Simulation summary

At the hybrid DFT (HSE06) level, Sn2Pb5GeTe2Se6 (Cm) (remark: doubtful: it includes the strain energy of another functional's geometry) shows a mixing energy relative to SnGe3TeSe3 and SnPb3TeSe3 in the Pm structure of -33.93 meV atom⁻¹. According to PBE+D3(BJ), a 2D form of MoNbS4 (Cm, #8) (layer count 1) has a D(E) averaged from about 0.2 eV below to about 0.2 eV above EF of 0.490 states/eV per atom. According to PW91, wurtzite InSb(10-10) (P63mc, #186) (4.0 Å thin film) (remark: doubtful: it includes the strain energy of another functional's geometry) has a surface energy σ of 0.31 J/m^2. At the DFT (PBEsol) level, Si at the As position in AsIn2P (Pmn21, #31) (substituted fraction x = 1/8) (remark: doubtful) shows an energy of substitution of 1.44 eV. According to DFT (r2SCAN), GaN2Sc (C2/m, #12) (remark: doubtful: it includes the strain energy of another functional's geometry) has an enthalpy of formation of -1.14 eV atom⁻¹. At the DFT (PBE) level, MoN2W (P3m1, #156) shows a D(E) averaged from about 0.4 eV below to about 0.4 eV above EF of 0.402 states/eV per atom. According to DFT (PBEsol), Ni at the Pt position in Hg2Pt (P4/mmm, #123) (substituted fraction x = 1/8) has an energy of substitution of 0.35 eV. At the DFT (PBEsol) level, Ba2O12PbSrTi4 (I4/mmm, #139) (remark: doubtful: the cell and its end members may not have kept one structure) shows a mixing energy relative to SrBaTi2O6 and PbBaTi2O6 in the P4/mmm structure of -0.160 meV atom⁻¹. According to DFT (PBEsol), Cd at the Al position in AlN2Sc (Cm, #8) (+1.5% (10-10) biaxial strain ({211} of the parent cubic lattice), 1 out of 9 replaced) has an energy of substitution of 4.49 eV. At the DFT (PBEsol) level, As2BaCr2(101) (I4/mmm, #139) (11.5 Å thin film) (remark: not the ground state) shows a net spin moment of 1.04 μB per atom. At the DFT (PBEsol) level, Mo2Si6W (C222, #21) shows a theoretical energy gap of 0.00 eV. According to DFT-LDA, the (110) surface of MgCuSn (F-43m) (6.6 Å film) (remark: doubtful) has a D(E) averaged from about 0.2 eV below to about 0.2 eV above EF of 0.394 states/eV per atom. According to rSCAN, B1 MgO(001) (12.6 Å thin film) has a theoretical energy gap of 4.29 eV. In the lab, bulk MgO (Fm-3m) shows a band gap of 7.7 eV (direct, optical). According to DFT (PBEsol), the (001) surface of CoNiSi (Pnma) (10.5 Å film) has a D(E) averaged from about 0.2 eV below to about 0.2 eV above EF of 0.949 states/eV per atom. At the r²SCAN+rVV10 level, MoTe4W (Pmma, #51) (remark: doubtful) shows an electron effective mass m* of 0.47 mₑ. At the DFT (r2SCAN) level, ferroelectric NNaO2(010) (5.5 Å thin film) shows an ionization energy of 6.70 eV. At the HSE06@PBE level, a 2D form of orthorhombic GeSe (N = 2 layers) shows an ionization energy of 5.02 eV. Measurements on GeSe (orthorhombic (GeS-type, Pnma)) find an ionisation energy of 5.47 eV (photoemission). At the DFT-LDA level, a sheet of MoSTe (P3m1) (1 layer) (remark: doubtful) shows a conduction band minimum below the vacuum level of 4.98 eV. According to Stillinger-Weber (force field), S2Se3Zn5 (I-4m2, #119) has an atomic volume of 21.7 A^3/atom. According to DFT (PBEsol), Re2S2Sb (P21/m, #11) has a D(E) averaged from about 0.4 eV below to about 0.4 eV above EF of 0.481 states/eV per atom. According to DFT-LDA, vanadium at the Nb position (next to 6 N) in CN2Nb3 (Amm2, #38) (16.7% V-doped) (remark: doubtful: the average over energy may be far from the value at the Fermi level itself, and can even change the other way) has a D(E) averaged from about 0.4 eV below to about 0.4 eV above EF of 0.447 states/eV per atom. At the DFT (PBEsol) level, Sb at the Pb position (next to 6 Mg and 6 Pb) in MgPb2 (P-6m2, #187) (substituted fraction x = 1/16) shows an energy of substitution of -0.02 eV. At the DFT (PBEsol) level, Ge at the In position (site 1 of 2) in Al2GaIn3Sb6 (P-4m2, #115) (substituted fraction x = 1/6) (remark: doubtful) shows an energy of substitution of 0.80 eV. According to DFT (PBE), CGe2Sn3(11-20) (P3m1, #156) (6.2 Å thin film) has a surface energy σ of 0.30 J/m^2.